DFT results

## CmPd3 [No. 221], under uniaxial strain of +1.5% in the [110] direction
HSE06 hybrid DFT results
DOS near EF (about ±0.4 eV): 0.230 states/eV per atom
largest atomic spin magnetic moment: 6.801 μ_B

## SnSi3O8 [Immm], -2.25% uniaxial strain along [100]
GGA-PBEsol results
computed electronic band gap: 3.76 eV

## La2OSeF2 [R-3m], at 12 GPa
GGA-PBEsol results
electron band mass: 1.31 m_0

## F6 Ge1 Mg1 [No. 163]
BEEF-vdW results
remark: doubtful: it includes the strain energy of another functional's geometry
formation energy from the elements: -2.93 eV atom⁻¹

## Cd2Zn2Se3Te [C2]
mBEEF results
remark: doubtful: it includes the strain energy of another functional's geometry
formation energy from the elements: -0.65 eV atom⁻¹

## Al1 As1 In1 Sb1 [No. 123]
r2SCAN meta-GGA results
formation energy from the elements: -0.02 eV atom⁻¹

## Co1 Mn1 Ti6 [No. 47]
DFT-LDA results
computed electronic band gap: 0.00 eV

## ordered PdSe0.875S0.125 [No. 1], under an applied pressure of 4.5 GPa
MACE-MPA-0 (machine-learned potential) results
atomic volume: 19.6 A^3/atom

## Ni2 Rh5 [No. 139]
r2SCAN meta-GGA results
net spin moment: 0.36 Bohr magnetons per atom

## orthorhombic La2CuO4, +1.5% biaxial strain parallel to (001)
GGA-PBEsol results
DOS near EF (about ±0.4 eV): 0.151 states/eV per atom
elastic strain energy: 3.658 meV/atom
mean in-plane stress (negative in compression): 3.038 GPa

## Ge1 Ni5 [No. 65]
optPBE-vdW results
net spin moment: 0.11 Bohr magnetons per atom

## Co2 Ni1 Ru3 Ti1 W1 [No. 24], under an applied pressure of 4 GPa
GGA-PBEsol results
DOS near EF (about ±0.4 eV): 0.967 states/eV per atom

## Ba1 F1 La1 S2 [No. 129]
r2SCAN meta-GGA results
electron band mass: 0.50 m_0

## C2H8FN4O4P [No. 9]
r2SCAN+D3(BJ) results
remark: without LO-TO splitting
top zone-centre optical mode: 3599 cm^-1

## Mg2 Se4 Sn1 [No. 36]
r2SCAN meta-GGA results
electron band mass: 0.36 m_0

## C5 Mo2 Si2 Ti1 [No. 156]
PET-OMat-S (machine-learned potential) results
elastic tensor component C44: 26.84 GPa
νH: 0.367
longitudinal sound speed in the polycrystalline material: 7.267 km s⁻¹
isotropic aggregate VS: 3.326 km s⁻¹
Debye characteristic temperature from elastic data: 487.2 K

## CrPt4AuP [P4/mmm]
r2SCAN meta-GGA results
formation energy from the elements: -0.34 eV atom⁻¹

## Lu2Si2O7 [C2/m]
r2SCAN meta-GGA results
cell length a: 6.769 Å
b-axis length: 8.855 Å
c-axis length: 4.734 Å
mass per unit volume: 6.201 g/cm³
average nearest-neighbor distance: 1.734 Å
β angle of the conventional unit cell: 102.0 degrees
experiment: a = 6.762, b = 8.835, c = 4.711 Å (293 K, X-ray diffraction, on the paper's own axes), density = 6.23 g/cm³ (thortveitite type, monoclinic)

## Ba1 O6 Ru1 Sb2 Sr2 [No. 156], +3% biaxial strain parallel to (0001)
r2SCAN meta-GGA results
strain component in the direction normal to (0001): -1.407 %

## B5 Bi2 P1 Sb2 [No. 119]
SCAN+rVV10 results
formation energy from the elements: 0.51 eV atom⁻¹

## Cd1 F6 Os1 [No. 148]
r2SCAN meta-GGA results
spin polarization P close to the Fermi level: -100 %
largest atomic spin magnetic moment: 1.642 μ_B

## In1 V3 [No. 194]
HSE06 hybrid DFT results
atomic volume: 15.3 A^3/atom

## zinc-blende WC
r2SCAN meta-GGA results
n(589 nm): 3.324
n(193 nm): 1.458
extinction coefficient k at 193 nm: 2.558

## PuRh2Si2 [I4/mmm], +3% biaxial strain in the (100) plane
GGA-PBEsol results
remark: not the ground state
net spin moment: 1.07 Bohr magnetons per atom

## Au2 Ga2 Sr1 [No. 129], under an applied pressure of 3 GPa
GGA-PBEsol results
atomic volume: 20.2 A^3/atom

## Co2 Ge3 Nb3 W1 [No. 38]
SevenNet-l3i5 (machine-learned potential) results
formation energy from the elements: -0.42 eV atom⁻¹

## WSnO4 [Pnna]
GGA-PBEsol results
electron band mass: 1.65 m_0

## ZrTiSe2H2Br2 [R3m]
HSE06+D3 results
cell length a: 3.477 Å
c-axis length: 41.20 Å
mass per unit volume: 5.298 g/cm³
average nearest-neighbor distance: 2.336 Å
min. Se–1NN distance: 2.582 Å
d_max from Se to its first coordination shell: 2.712 Å

## Au6 Ba2 Pb1 Tl5 [No. 6]
r2SCAN meta-GGA results
mass per unit volume: 11.97 g/cm³
average nearest-neighbor distance: 2.977 Å
cell length a: 8.236 Å
b-axis length: 4.754 Å
c-axis length: 9.517 Å
β angle of the conventional unit cell: 90.38 degrees

## Co7Ni2Cu [P3m1], -3.6% uniaxial strain along [0001], other dimensions held
CHGNet 0.3.0 (machine-learned potential) results
elastic strain energy: 11.02 meV/atom
uniaxial stress (tension positive): -10.20 GPa

## Cr1 Ir6 Ta1 [No. 123]
HSE06 hybrid DFT results
net spin moment: 0.20 Bohr magnetons per atom

## Al2 As1 Ga4 Sb5 [No. 5], -1% biaxial strain parallel to (001)
r2SCAN meta-GGA results
remark: doubtful
electron band mass: 0.16 m_0